Computed values

## sodium bismuth disulfide (NaBiS2) [C2/m]
PBEsol results
volume: 23.5 Å³ per atom

## HfZr2VO8 [Amm2]
PBEsol results
lattice constant a: 3.501 Å
lattice constant b: 7.056 Å
lattice constant c: 10.27 Å
density: 7.067 g/cm³
mean distance to the nearest neighbour: 2.002 Å

## KPdF3 [Pm-3m]
SevenNet-0 (machine-learned potential) results
volume: 16.0 Å³ per atom

## Sc3Al2InN6 [Pmm2]
mBJ results
mean electron mass: 0.56 electron masses

## cubic perovskite caesium cadmium fluoride [Pm-3m], biaxially strained by -2% in the (001) plane
r²SCAN results
mean electron mass: 0.42 electron masses

## wurtzite indium monoantimonide
PET-OMat-S (machine-learned potential) results
remark: without LO-TO splitting
top optical phonon: 163 cm⁻¹
measured: InSb (zincblende, F-43m): highest zone-centre phonon = 179.6 cm⁻¹ (300 K, polarized micro-Raman)

## Ge2SiN4 [I-42d], +2% biaxial (001) strain at constant perpendicular cell length
PBEsol results
mean electron mass: 0.28 electron masses

## B2 ZrRu [Pm-3m], at 2 GPa
PBEsol results
remark: doubtful
mean Fermi velocity: 6.437 10⁵ m/s

## TaNb3 [Fm-3m]
PW91 results
density of states within about 0.2 eV of the Fermi level: 1.469 states/eV per atom
mean Fermi velocity: 5.314 10⁵ m/s

## Ta2Se5 [C2/m]
r²SCAN results
density: 5.216 g/cm³
mean distance to the nearest neighbour: 2.415 Å
lattice constant a: 10.13 Å
lattice constant b: 8.721 Å
lattice constant c: 6.880 Å
β of the conventional cell: 127.6 °

## SiGe [Cm], external pressure of 1 GPa
GFN1-xTB (tight binding) results
theoretical band gap: 0.29 eV
measured: Si0.5Ge0.5 (alloy, amorphous): optical gap = 1.43 eV (film, hydrogenated a-Si,Ge:H, about 50 at.% Ge, magnetron sputtered, Tauc plot)

## YIn2GaO6 [R3]
SevenNet-0 (machine-learned potential) results
lowest optical phonon at the zone centre (negative if imaginary): 127.4 cm⁻¹

## MoNbSeTe3 [P3m1], on the lattice of MoVSeTe3
rev-vdW-DF2 results
density of states within about 0.2 eV of the Fermi level: 0.654 states/eV per atom

## BaMoS4 [I4_1/a], uniaxial strain ε = -2% along [001]
TPSS results
hole mass (harmonic mean over directions): 1.292 m_e

## Hf3Co3GeSi2 [P-62m]
SevenNet-0 (machine-learned potential) results
remark: without LO-TO splitting
top optical phonon: 325 cm⁻¹

## Na2Sb4O11 [R-3c], biaxially strained by +2% in the (10-10) plane
PBEsol results
theoretical band gap: 0.65 eV